Compound & Symmetry & Case & Theory & Remark & Atomic volume [Å3/atom] & expt. \\
\hline
orthorhombic ordered Hf$_{0.5}$Ti$_{0.5}$O$_{2}$ & No. 31 & under uniaxial strain of +3% in the [010] direction & CHGNet 0.3.0 (machine-learned potential) & - & 18.3 & - \\
monoclinic PbCdSi$_{2}$O$_{7}$ & No. 5 & - & PBE+D3(BJ) & - & 12.8 & - \\
rhombohedral BiCuCl$_{4}$ & No. 166 & - & PET-MAD-S 1.6 (machine-learned potential) & - & 24.0 & - \\
beta-Ge$_{3}$N$_{4}$ & No. 176 & -1% equibiaxial strain in (0001) & PBE & - & 12.5 & - \\
Sn2S3Se & P3m1 & - & r2SCAN+D3(BJ) & - & 23.8 & - \\
HfTaC2 & P-4m2 & -1% biaxial strain in the (100) plane & PBEsol & - & 14.4 & - \\
TiNb & Cmmm & - & WC & - & 16.9 & - \\
wurtzite LiF & - & - & PBE & - & 10.3 & LiF (Fm-3m): volume = 8.17 Å³/atom (diffraction) \\
wurtzite GaP & No. 186 & under uniaxial strain of -0.8% in the [0001] direction & PBEsol & - & 20.0 & unstrained GaP (F-43m): volume = 20.24 Å³/atom (diffraction) \\
tetragonal MnAs$_{2}$O$_{4}$ & No. 135 & - & CHGNet 0.3.0 (machine-learned potential) & not the ground state & 16.1 & - \\
MoReS2Te2 & Imm2 & -1% biaxial strain in the (001) plane & PBEsol & - & 21.1 & - \\
rhombohedral InBiAsSb & No. 160 & - & PBEsol & - & 26.9 & - \\
hexagonal Fe$_{8}$GdTbB$_{2}$ & No. 191 & - & PBE+U & - & 13.1 & - \\
SnSSe & P63mc & - & PBE+D3(BJ) & - & 23.9 & - \\
orthorhombic InCuSe$_{2}$ & No. 31 & - & PBE & - & 25.6 & InCuSe2 (I-42d): volume = 24.29 Å³/atom (diffraction) \\
tetragonal Sn$_{2}$Hf$_{4}$SiGeO$_{16}$ & No. 115 & - & r2SCAN & - & 12.0 & - \\
hexagonal GaTi$_{6}$Sb & No. 187 & - & PBE & - & 17.1 & - \\
NbP & Pnma & - & LDA & - & 15.7 & - \\
trigonal NbSbCl & No. 156 & - & PBE+D3(BJ) & - & 21.5 & - \\
cubic AlRu$_{2}$Mo & No. 225 & - & revPBE & - & 14.5 & - \\
monoclinic V$_{2}$ZnO$_{6}$ & No. 5 & - & PBE & - & 14.1 & volume = 11.07 Å³/atom (diffraction) \\
orthorhombic Zr$_{2}$TiHfS$_{8}$ & No. 21 & +3% equibiaxial strain in (100) & GFN1-xTB (tight binding) & - & 23.8 & - \\
orthorhombic VYCaO$_{4}$ & No. 63 & - & PBE+U & - & 12.7 & - \\
Cd3ZnS3Se & R3m & - & PBEsol & - & 24.1 & - \\
Ruddlesden-Popper Sr2TiO4 & I4/mmm & -1.5% biaxial strain in the (100) plane & r2SCAN & - & 13.3 & unstrained Sr2TiO4 (I4/mmm): volume = 13.58 Å³/atom (diffraction) \\
hexagonal AlTi$_{3}$C$_{2}$ & No. 194 & under uniaxial strain of +1% in the [11-20] direction & PET-MAD-S 1.6 (machine-learned potential) & - & 12.8 & - \\
tetragonal AlGa$_{6}$InN$_{8}$ & No. 111 & - & GFN1-xTB (tight binding) & - & 13.3 & - \\
TaNbTiN3 & P-6m2 & +2% uniaxial strain along [11-20] & PBE & - & 10.5 & - \\
monoclinic ordered HfSe$_{1.75}$Te$_{0.25}$ & No. 8 & - & PBEsol & - & 25.3 & - \\
cubic GeSe & - & - & PBEsol & - & 22.2 & GeSe (Pnma): volume = 22.57 Å³/atom (diffraction) \\
tetragonal ZnGeAl & No. 99 & - & PET-MAD-S 1.6 (machine-learned potential) & - & 17.5 & - \\
α-NiS & P63/mmc & - & r2SCAN & - & 13.1 & volume = 13.71 Å³/atom (300 K, diffraction) \\